ordered Cd0.6Zn0.4S0.6Te0.4 (I-4m2, #119) by DFT-PBEsol → bulk modulus 57 GPa
C6H2F4O2 (P21/c, #14), +2% biaxial strain in the (010) plane by rVV10 (remark: without LO-TO splitting) → top optical phonon 3300 cm-1
SnZrS2Se2 (Cm, #8), +3% biaxial strain in the (010) plane, other dimensions held by DFT-PBEsol → energy relative to the unstrained cell 10.10 meV/atom, mean in-plane stress, positive in tension 2.231 GPa
Pt2Cu3Al2 (R3m) by EAM (force field) (remark: doubtful: it relaxed to a cell whose proportions differ from the given one's by over 8%) → lowest optical phonon at the zone centre (negative if imaginary) 35.37 cm⁻¹
WOBr2I2 (P-1, #2), P-1 order with 57% unlike pairs by DFT-HSE06 → calculated band gap 0.77 eV
Au (Im-3m) by DFT-PBEsol → density of states within about 0.2 eV of the Fermi level 0.278 states/eV per atom, mean Fermi velocity 14.06 10⁵ m/s
Al5N2As2Sb (R3m) by DFT-PBEsol → density of states within about 0.2 eV of the Fermi level 0.262 states/eV per atom
AuPdTi (I4mm, #107), -1% uniaxial strain along [110] by DFT (LDA) → volume 15.2 Å³/atom
Au2Zr3 (I4/mmm, #139) by PET-MAD-S 1.6 (machine-learned potential) → elastic constant C44 64.00 GPa, Poisson's ratio (Hill average) 0.321, longitudinal speed of sound in a polycrystal 3.837 km/s, transverse speed of sound in a polycrystal 1.972 km/s, elastic Debye temperature 239.7 K
BiLa4Se2S (Fmmm, #69) by SevenNet-l3i5 (machine-learned potential) → bulk modulus 68 GPa
Ir4Mn5 (I4/mmm, #139) by DFT-PBEsol (remark: not the ground state; doubtful) → volume 12.8 Å³/atom
vacancy-ordered double perovskite rubidium hexachloroplatinate, +0.5% biaxial strain in the (001) plane by DFT-PBEsol → lowest optical phonon at the zone centre (negative if imaginary) 42.21 cm⁻¹, mean electronic relative permittivity 3.322, long-wavelength refractive index (mean over directions) 1.823, birefringence (extraordinary less ordinary index) 0.001; vs observed: unstrained Rb2PtCl6 (Fm-3m): refractive index 1.817 (powder, at 589 nm, grain immersion in white light)